Task: estimate the DFT-PBE result for HgO₆Sn₂Zn (R3, no. 146) (biaxial ε_∥ = +1.2%, (0001) plane).
Answer: a-axis length 5.589 Å, cell parameter along the c axis 14.55 Å, D_calc 7.586 g/cm3, mean distance to the closest neighbouring atom 2.109 Å, shortest O–neighbor distance in the first coordination shell 2.084 Å and maximum first-shell bond length around oxygen 2.381 Å

Task: estimate the PBE+D3(BJ) result for Nb2S3Se (P-6m2) (P-6m2 order with 15% unlike pairs).
Answer: a-axis length 3.333 Å, cell parameter along the c axis 24.04 Å, D_calc 5.183 g/cm3 and mean distance to the closest neighbouring atom 2.497 Å

Q: What does PBE+D3(BJ) give for 3R-tantalum(IV) sulfide?
A: The a-axis length is 3.300 Å, the cell parameter along the c axis is 17.87 Å, the D_calc is 7.245 g/cm3 and the mean distance to the closest neighbouring atom is 2.466 Å.
Experiment gives it a = 3.32, c = 17.94 Å (3-layer polytype, powder X-ray diffraction). Experiment gives TaS2 (trigonal) a density of 7.16 g/cm³ (powder, x-ray diffraction).

Task: estimate the DFT-PBEsol result for RuCoNiSi6 (Imm2) (at 4 GPa).
Answer: a-axis length 3.756 Å, lattice parameter b 5.527 Å, cell parameter along the c axis 11.42 Å, D_calc 5.427 g/cm3, mean distance to the closest neighbouring atom 2.308 Å and shortest Ni–neighbor distance in the first coordination shell 2.314 Å

Task: estimate the DFT (r2SCAN) result for KO₆ScSn₂ (Amm2, no. 38).
Answer: a-axis length 8.048 Å, lattice parameter b 5.641 Å, cell parameter along the c axis 5.852 Å, D_calc 5.219 g/cm3 and mean distance to the closest neighbouring atom 2.094 Å

Q: What does DFT-PBE give for Ge3Si7 (R3m) (at 3 GPa)?
A: The a-axis length is 3.885 Å, the cell parameter along the c axis is 47.55 Å, the D_calc is 3.322 g/cm3, the mean distance to the closest neighbouring atom is 2.364 Å, the shortest Si–neighbor distance in the first coordination shell is 2.342 Å and the maximum first-shell bond length around silicon is 2.399 Å.

Q: What does DFT-PBEsol give for Ag₉CuIn₂Sn₄ (Cm, no. 8) (+3% strain applied along the [100] axis)?
A: The a-axis length is 10.92 Å, the lattice parameter b is 9.525 Å, the cell parameter along the c axis is 5.891 Å, the D_calc is 9.435 g/cm3, the mean distance to the closest neighbouring atom is 2.846 Å and the shortest Cu–neighbor distance in the first coordination shell is 2.772 Å.

Task: estimate the DFT-PBEsol result for O₆PbSc₂Sr (P4/mmm, no. 123) (P = 6 GPa).
Answer: a-axis length 4.027 Å, cell parameter along the c axis 8.081 Å, D_calc 6.091 g/cm3, mean distance to the closest neighbouring atom 2.176 Å, shortest Pb–neighbor distance in the first coordination shell 2.848 Å and maximum first-shell bond length around lead 2.920 Å

Task: estimate the DFT-PBEsol result for ordered SnS₁.₇₅Se₀.₂₅ (R3m, no. 160) (biaxial ε_∥ = +1.2%, (0001) plane).
Answer: a-axis length 7.483 Å, cell parameter along the c axis 17.80 Å, D_calc 4.490 g/cm3, mean distance to the closest neighbouring atom 2.587 Å, shortest Se–neighbor distance in the first coordination shell 2.703 Å and maximum first-shell bond length around selenium 2.703 Å

Task: estimate the rev-vdW-DF2 result for NbTe₄W (P6̄m2, no. 187) (biaxial ε_∥ = -2%, (0001) plane).
Answer: a-axis length 3.541 Å, cell parameter along the c axis 14.13 Å, D_calc 8.520 g/cm3, mean distance to the closest neighbouring atom 2.766 Å, shortest W–neighbor distance in the first coordination shell 2.743 Å and maximum first-shell bond length around tungsten 2.743 Å

Task: estimate the DFT-PBE result for Fe3In2 (R-3m).
Answer: a-axis length 5.311 Å, cell parameter along the c axis 19.91 Å, D_calc 8.136 g/cm3 and mean distance to the closest neighbouring atom 2.582 Å

Task: estimate the DFT-PBEsol result for GeO₈Si₂Sn (P3, no. 143).
Answer: a-axis length 5.235 Å, cell parameter along the c axis 9.208 Å, D_calc 2.853 g/cm3 and mean distance to the closest neighbouring atom 1.682 Å

Q: What does DFT-PBE give for Ba₂HfO₆Zr (P4/mmm, no. 123)?
A: The a-axis length is 5.955 Å, the cell parameter along the c axis is 4.210 Å, the D_calc is 7.122 g/cm3 and the mean distance to the closest neighbouring atom is 2.274 Å.

Q: What does DFT (r2SCAN) give for K₂MoO₆Ti (P4/mmm, no. 123) (P = 10 GPa)?
A: The a-axis length is 3.848 Å, the cell parameter along the c axis is 7.751 Å, the D_calc is 4.601 g/cm3, the mean distance to the closest neighbouring atom is 2.053 Å, the shortest O–neighbor distance in the first coordination shell is 1.853 Å and the maximum first-shell bond length around oxygen is 2.023 Å.

Task: estimate the DFT-PBE result for thortveitite-type indium germanate (C2/m, no. 12) (+1.6% strain applied along the [100] axis).
Answer: a-axis length 6.864 Å, lattice parameter b 8.890 Å, cell parameter along the c axis 4.988 Å, D_calc 5.451 g/cm3, mean distance to the closest neighbouring atom 1.837 Å and shortest In–neighbor distance in the first coordination shell 2.145 Å
Measurements on In2Ge2O7 (C2/m) find a = 6.647, b = 8.773, c = 4.918 Å (300 K, X-ray diffraction, on the paper's own axes).

Task: estimate the DFT-PBE result for Al₂LaO₆Sc (P4/mmm, no. 123) (P = 15 GPa).
Answer: a-axis length 3.652 Å, cell parameter along the c axis 7.285 Å, D_calc 5.706 g/cm3, mean distance to the closest neighbouring atom 1.958 Å, shortest Sc–neighbor distance in the first coordination shell 2.520 Å and maximum first-shell bond length around scandium 2.582 Å

Q: What does DFT-PBE give for ordered Zr₀.₅Ti₀.₅O₂ (P4̄m2, no. 115) (P = 6 GPa)?
A: The a-axis length is 3.489 Å, the cell parameter along the c axis is 5.162 Å, the D_calc is 5.367 g/cm3, the mean distance to the closest neighbouring atom is 1.989 Å, the shortest O–neighbor distance in the first coordination shell is 1.960 Å and the maximum first-shell bond length around oxygen is 2.017 Å.
As measured, Zr0.5Ti0.5O2 (orthorhombic, Pbcn) at ambient pressure has a density of 5.15 g/cm³ (theoretical density from unit cell).

Q: What does DFT-PBEsol give for O₄TiV (P4̄2₁m, no. 113)?
A: The a-axis length is 4.559 Å, the cell parameter along the c axis is 5.764 Å, the D_calc is 4.514 g/cm3, the mean distance to the closest neighbouring atom is 1.894 Å, the shortest V–neighbor distance in the first coordination shell is 1.868 Å and the maximum first-shell bond length around vanadium is 1.936 Å.

Q: What does DFT-PBEsol give for CoFe₂Rh (Cmmm, no. 65) (biaxial ε_∥ = +0.5%, (100) plane)?
A: The a-axis length is 5.693 Å, the lattice parameter b is 11.72 Å, the cell parameter along the c axis is 2.881 Å, the D_calc is 9.455 g/cm3, the mean distance to the closest neighbouring atom is 2.470 Å and the shortest Rh–neighbor distance in the first coordination shell is 2.531 Å.

Task: estimate the DFT (r2SCAN) result for rutile TiO2 (P42/mnm).
Answer: a-axis length 4.597 Å, cell parameter along the c axis 2.954 Å, D_calc 4.250 g/cm3 and mean distance to the closest neighbouring atom 1.948 Å
Experiment gives it a = 4.59, c = 2.96 Å (powder, X-ray diffraction) and a density of 4.25 g/cm³ (rutile).

Task: estimate the DFT-PBE result for Nb5Si3 (P63/mcm) (at 4 GPa).
Answer: a-axis length 7.515 Å, cell parameter along the c axis 5.234 Å, D_calc 7.120 g/cm3, mean distance to the closest neighbouring atom 2.598 Å, shortest Nb–neighbor distance in the first coordination shell 2.591 Å and maximum first-shell bond length around niobium 3.245 Å
Measurements on Nb5Si3 (D8_8, P63/mcm) at ambient pressure find a = 7.54, c = 5.249 Å. Measurements on Nb5Si3 (hexagonal, P63/mcm) at ambient pressure find a density of 7.05 g/cm³ (stabilized by carbon, nitrogen and boron).

Task: estimate the DFT-PBE result for Li₃O₁₂TaTe₄ (P1, no. 1) (biaxial ε_∥ = -1.5%, (001) plane).
Answer: a-axis length 5.589 Å, lattice parameter b 6.475 Å, cell parameter along the c axis 8.066 Å, D_calc 5.225 g/cm3, mean distance to the closest neighbouring atom 1.915 Å and shortest Li–neighbor distance in the first coordination shell 1.895 Å

Task: estimate the rev-vdW-DF2 result for GeSb2Se2Te2 (R3m).
Answer: a-axis length 4.159 Å, cell parameter along the c axis 39.99 Å, D_calc 6.066 g/cm3 and mean distance to the closest neighbouring atom 2.878 Å

Q: What does DFT-PBEsol give for O₉Pb₃SnTi₂ (P4mm, no. 99)?
A: The a-axis length is 3.943 Å, the cell parameter along the c axis is 12.43 Å, the D_calc is 8.422 g/cm3, the mean distance to the closest neighbouring atom is 2.049 Å, the shortest Pb–neighbor distance in the first coordination shell is 2.519 Å and the maximum first-shell bond length around lead is 3.105 Å.